| crystal | space group | case | experiment | functional | remark | result |
|---|---|---|---|---|---|---|
| SrZrPt2Bi2 | R3m, rhombohedral | - | - | DFT (LDA) | - | electronic density of states near the Fermi level (within about 0.2 eV) 0.146 states/eV per atom |
| KGdCr2O6 | P4/mmm, tetragonal | - | - | PET-OMat-S (machine-learned potential) | - | lowest optical phonon frequency at Γ (imaginary shown as negative) -55.49 1/cm |
| orthorhombic LaScO3 | - | (001) biaxial strain, ε_∥ = +2.4%, ε_⊥ = 0 | - | DFT (PBE) | - | average nearest-neighbour interatomic distance 2.198 Å; d_min(La–first shell) 2.408 Å; longest La–X distance (X = first-shell neighbor) 2.989 Å |
| W4SeTe7 | Pm, monoclinic | strained +2.25% in shear between [001] and [010] | - | PBE+D3(BJ) | - | electronic density of states near the Fermi level (within about 0.4 eV) 0.286 states/eV per atom; strain energy 1.394 meV/atom; shear stress 0.819 GPa |
| Cs2FeO2 | Ibam, orthorhombic | - | - | PBE+U | - | E_form -1.35 eV per atom |
| AlB5N6 | Amm2, orthorhombic | - | - | revPBE | - | calculated E_g 2.60 eV |
| HfVS4 | Pc, monoclinic | - | - | MACE-MPA-0 (machine-learned potential) | - | Hill shear modulus 26.73 GPa; VRH Young's modulus 67.83 GPa; isotropic Poisson ratio (VRH) 0.269; speed of sound (longitudinal, polycrystalline) 3.942 km s⁻¹; isotropic aggregate V_S 2.217 km s⁻¹; elastic-constant Debye temperature T_D 279.2 K |
| CoNi4Si10 | C2/m, monoclinic | - | - | DFT (PBEsol) | - | E_form -0.50 eV per atom |
| fluorite TiO2 | - | - | TiO2 (rutile, P42/mnm): shear modulus = 113.1 GPa, Young's modulus = 284.2 GPa (polycrystal, 298 K), Poisson's ratio = 0.281 (single crystal, 298 K, Hill average from single-crystal constants, Brillouin scattering) | DFT (PBEsol) | - | Hill shear modulus 87.73 GPa; VRH Young's modulus 237.4 GPa; elastic modulus C12 89.52 GPa; elastic modulus C44 31.39 GPa; isotropic Poisson ratio (VRH) 0.353 |
| Hf2Ti2VN5 | R3m, rhombohedral | - | - | SevenNet-0 (machine-learned potential) | without LO-TO splitting | ω_max(Γ) 538 1/cm |
| Ag | Im-3m | - | Ag (Fm-3m): volume = 17.06 Å³/atom (diffraction) | PET-OMAD-S (machine-learned potential) | - | volume 16.7 Å³/atom |
| CuMnO2 | P-1, triclinic | (100) biaxial strain, ε = +1.2% | unstrained CuMnO2 (triclinic, magnetically ordered, P-1): ordered moment = 3.05 μB (powder, for Mn, earlier neutron diffraction) | DFT (PBEsol) | - | hole conductivity effective mass (directional harmonic mean) 2.137 m_0; largest local spin magnetic moment μ_spin 3.481 μB; strain energy 2.066 meV/atom; average in-plane stress (σ_xx + σ_yy)/2 (tensile > 0) 2.642 GPa |